Sn₂Co₃ (No. 166) ((0001)-plane biaxial strain: +4.5%) was studied in PBE, where its N(E) within ~0.2 eV of EF equals 1.309 states/eV per atom, its spin polarisation near the Fermi level equals -44.99 % and its largest atomic spin magnetic moment equals 0.781 μB.
Within PBEsol, Ge₅Sn (No. 119) (+1.5% axial strain in the [001] direction) is found to have a N(E) within ~0.2 eV of EF of 0.051 states/eV per atom, an elastic strain energy of 1.268 meV atom⁻¹ and a uniaxial stress σ (positive in tension) of 1.151 GPa.
Within PBE, nickel is found to have a cell volume per atom of 10.9 Å³/atom. In experiments on it, the volume is 10.94 Å³/atom (293 K, diffraction).
Within PET-MAD-S 1.6 (machine-learned potential), K2AgI3 (P-3m1) is found to have a second-order elastic constant C44 of 10.34 GPa and a Poisson's ratio νH in the Hill approximation of 0.368.